DFT results

We ran r2SCAN+rVV10 on TlGaSe2 (I4/mcm) and found that its volume is 25.8 Å^3/atom. In the lab, TlGaSe2 (I4/mcm) shows a volume of 26.01 Å³/atom (diffraction). We ran r2SCAN on GdSiS₃ (P2₁/c) and found that its crystallographic density D_x is 4.31 g cm⁻³, its ΔE vs. competing phases is 27 meV atom⁻¹ and its atomization energy per atom is 5.02 eV atom⁻¹. When NaAgAl2O4 (P-3m1) (put: acceptor, on: anion, density: 19, kelvin: 700, level: hse06) is calculated with the equilibrium of acceptors and holes (r2SCAN+rVV10, with HSE06's dopant levels and band edges) (remark: for the dopant alone), the log10 valence-band hole density (cm⁻³, T = 700 K) is 16.4 and the Fermi energy E_F above the valence band maximum at 700 K is 0.76 eV. When the (110) facet of MgMnO₄ (P1̄) is calculated with r2SCAN, the surface energy per unit area is 0.35 J m⁻². When HfSb₂ (hafnium diantimonide) (C2/m) is calculated with r2SCAN+rVV10, the magnetic moment per atom is 0.00 μ_B/atom. We ran r2SCAN on the (100) facet of Zr₂Ni₂Sn (P4₂/mnm) (ISPIN = 1) and found that its vacuum work function is 3.62 eV. When Ir5Si3 (R-3m) is calculated with r2SCAN, the crystallographic density D_x is 15.14 g cm⁻³, the ΔE vs. competing phases is 2 meV atom⁻¹, the atomization energy per atom is 6.84 eV atom⁻¹ and the total DOS at the Fermi energy is 0.31 per eV per atom. We ran r2SCAN on CuCr₂Cl₆ (Cm) and found that its crystallographic density D_x is 3.24 g cm⁻³, its ΔE vs. competing phases is 103 meV atom⁻¹, its atomization energy per atom is 3.33 eV atom⁻¹ and its total DOS at the Fermi energy is 0.56 per eV per atom.